First-principles data

[DFT (r2SCAN)] rhombohedral NiMo17N36 (space group R3m, rhombohedral), (0001) surface plane: surface energy = 1.90 J m-2
[DFT (r2SCAN)] hexagonal Hf2ZnB2 (space group P-6m2, hexagonal): magnetization M = 0.00 μB/atom
[DFT (r2SCAN)] orthorhombic MgHf3N4 (space group Cmmm, orthorhombic), rich: N: surface formation energy of the most favourable termination of the easiest face at the N-rich extreme = 1.23 J m-2, WF of the most easily formed facet in its most stable termination at the nitrogen-rich chemical potential limit = 3.30 eV
[r²SCAN, with faces that a learned potential relaxed and DFT didn't] orthorhombic Sr2BeO3 (space group Cmce, orthorhombic): energy of formation of a 5 nm nanocrystal based on surface slabs optimised with an ML potential instead of DFT = -2.868 eV per atom
[r²SCAN+rVV10] Cs2CO3 (space group P21/c): formation energy per atom = -1.94 eV per atom; vs observed: formation enthalpy -1119 kJ/mol (298 K)
[r²SCAN+rVV10] HgZnS2 (space group R3m): formation energy per atom = -0.55 eV per atom
[DFT (r2SCAN)] rhombohedral Gd2NiRu3 (space group R-3m, rhombohedral): incompressibility = 158 GPa
[hybrid DFT (HSE06)] YCuTe2 (space group P3m1): computed minimum vertical gap between the valence and conduction bands = 2.10 eV, computed E_g (with SOC) = 0.87 eV; vs observed: YCuTe2 (low-temperature trigonal, P-3m1): band gap 0.6 eV (ceramic)